First-principles data

r2SCAN+D3(BJ)+SOC gives Au-site In (In_{Au}) in AuCu I (1-in-16 replacement) (remark: doubtful: it includes the strain energy of another functional's geometry) a substitution energy of 0.04 eV.
BEEF-vdW predicts that a (100)-oriented film of GePt₂SrZn (about 9 Å thick, orientation given in the ordered crystal's axes, with nickel in place of the outermost platinum) has a work function of 3.68 eV.
optB86b-vdW gives the LiNi₂Si(110) surface (Fm-3m, cubic) (thickness t = 9.7 Å) a density of states within about 0.2 eV of the Fermi level of 0.548 states/eV per atom.
DFT (PBEsol) gives the (110) surface of Mn2Fe3Co2 (C2/m) (3.8 Å film) a surface energy of 2.88 J/m2.
PBEsol+SOC gives MoO₄Sm (I4₁/amd, tetragonal) a density of states within about 0.4 eV of the Fermi level of 1.305 states/eV per atom, a largest spin moment on one atom of 5.336 μB and a largest orbital moment on one atom, in size of 2.044 μB.
r2SCAN meta-GGA gives a neutral Si-on-Fe antisite in Ca3Fe3Si2SbO14 (P321) (46-atom cell) (remark: not the ground state) a mean outward shift of the defect site's first shell of neighbours of -0.239 Å and a largest shift of a host atom of 0.289 Å.
DFT (PBEsol) predicts that Pd2Pt8Ag (C2/m) has a calculated band gap of 0.00 eV.
r2SCAN+D4 predicts that As substituting for Te (site 2 of 5) in Ga3AlSeTe5 (Cm) (1 in 15) has a substitution energy of 0.66 eV.
HSE06 hybrid DFT predicts that a neutral Al interstitial (Alᵢ) in Al₂Ga₅InN₈ (P3m1, trigonal) (48-atom cell, μ_i = μ_i(pure element)) (remark: doubtful: it includes the strain energy of another functional's geometry) has a formation energy of 5.72 eV.
rVV10 gives AsCr₂PS₈ (Cm, monoclinic) (remark: doubtful: the gap is so narrow that the bands may be crossed or inverted) a calculated band gap of 0.02 eV.
HSE06 hybrid DFT predicts that a neutral missing In atom (v_{In}) (next to 6 In) in CaIn₄Pd (P2₁/m, monoclinic) (24-atom cell, μ_i = μ_i(pure element)) (remark: doubtful: it includes the strain energy of another functional's geometry) has a formation energy of 1.09 eV.
DFT (PBEsol) predicts that the F₆KRh(11-20) surface (R-3m, rhombohedral) (thickness t = 3.8 Å) has a surface energy of 0.08 J/m2.
r2SCAN meta-GGA predicts that the BaO₃PtSr(100) surface (C2/m, monoclinic) (thickness t = 19.4 Å) has an electron affinity of 1.34 eV.
HSE06 hybrid DFT predicts that Mo₂V₅ (C2/m, monoclinic) has a density of states within about 0.2 eV of the Fermi level of 0.845 states/eV per atom.
SevenNet-0 (machine-learned potential) gives C₄Ga₃O₄ScY₄ (Pm, monoclinic) a shear modulus (Hill average) of 62.08 GPa, a Young's modulus (Hill average) of 158.8 GPa, a highest zone-centre vibration of the computed cell of 608.0 cm⁻¹, an energy of mixing from YScCO and YGaCO in the R-3m structure of 8.108 meV/atom, a Poisson's ratio (Hill average) of 0.279 and a longitudinal speed of sound in a polycrystal of 6.207 km/s.
PET-OMat-S (machine-learned potential) gives a neutral missing Sc atom (v_{Sc}) (site 2 of 4) in InN₇Sc₄Y₂ (Imm2, orthorhombic) (28-atom cell, μ_i = μ_i(pure element)) a formation energy of 8.92 eV.
r2SCAN meta-GGA gives a (100)-oriented film of Ag₃Au₄Pd (approximately 10 Å in thickness, {110}-oriented in the parent tetragonal frame, cadmium in place of the outermost silver) a work function of 4.56 eV.
r2SCAN meta-GGA gives AuNi (P4/nmm, tetragonal) a magnetic moment of 0.34 μB/atom.
OFR2 gives Co-site Ni (Ni_{Co}) in CoPPd (P4/nmm, tetragonal) (1-in-8 replacement) a density of states within about 0.4 eV of the Fermi level of 0.353 states/eV per atom.
DFT (PBEsol) gives Si-site Li (Li_{Si}) in orthorhombic dicobalt silicide (1-in-8 replacement) a density of states within about 0.4 eV of the Fermi level of 1.086 states/eV per atom, a net spin moment of the cell of 0.000 μB and a largest spin moment on one atom of 0.000 μB.
HISS predicts that the EuRbS₂(11-20) surface (R-3m, rhombohedral) (thickness t = 4.1 Å) (remark: doubtful: this k-mesh is coarse for a metal) has an electron affinity of 3.31 eV.
HSE06 hybrid DFT gives Al₂Ga₂Se₅Te (P1, triclinic) a volume of 26.3 Å³/atom.
HSE06 hybrid DFT gives the germanium(IV) oxide(001) surface (C2/m, monoclinic) (thickness t = 10.5 Å) an ionization potential of 9.63 eV.
HSE06 hybrid DFT gives neutral O in an interstitial position (Oᵢ) in AuPd (C2/m, monoclinic) (Pd-rich case, periodic cell with 36 atoms) (remark: doubtful: it includes the strain energy of another functional's geometry) a formation energy of 1.69 eV.
HSE06 hybrid DFT gives the Fe₅Si₄W(110) surface (P4/mmm, tetragonal) (thickness t = 3.8 Å) a calculated band gap of 0.00 eV.
MACE-MPA-0 (machine-learned potential) predicts that the Na₄O₅U(001) surface (I4/m, tetragonal) (thickness t = 6.9 Å) has a surface energy of 0.51 J/m2.
r2SCAN meta-GGA gives a neutral missing Mg atom (v_{Mg}) (site 1 of 3) in CaMg₅Se₆ (C2/m, monoclinic) (36 atoms per supercell) a calculated widest gap near the Fermi level of 2.916 eV and a calculated gap between filled and empty levels of 0.000 eV.
r2SCAN meta-GGA predicts that AuGeNa (Imm2, orthorhombic) has a lattice constant a of 4.429 Å, a lattice constant b of 7.228 Å and a lattice constant c of 7.550 Å. In the lab, AuGeNa (Imm2) shows a = 4.422, b = 7.238, c = 7.531 Å (single crystal, single-crystal X-ray diffraction, on the paper's own axes).
HSE06 hybrid DFT predicts that the (100) surface of SrIr2In2 (P4/nmm) (6.7 Å film) has a calculated band gap of 0.00 eV.
PBEsol+D3(BJ) predicts that the AsGaInSb(110) surface (P222₁, orthorhombic) (thickness t = 4.3 Å) has an electron affinity of 3.65 eV.
r2SCAN+SOC gives a neutral Ir antisite on the Zn site (Ir_{Zn}) in Ir₂Sc₃Zn (P4/mmm, tetragonal) (24 atoms per supercell) a density of states within about 0.4 eV of the Fermi level of 0.382 states/eV per atom.
DFT (PBEsol) predicts that a neutral missing Fe atom (v_{Fe}) in FeGaHfRu (F-43m, cubic) (32 atoms per supercell) has a density of states within about 0.4 eV of the Fermi level of 0.890 states/eV per atom, a spin polarisation near the Fermi level of -41.48 %, a net spin moment of the cell of 5.133 μB and a largest spin moment on one atom of 1.844 μB.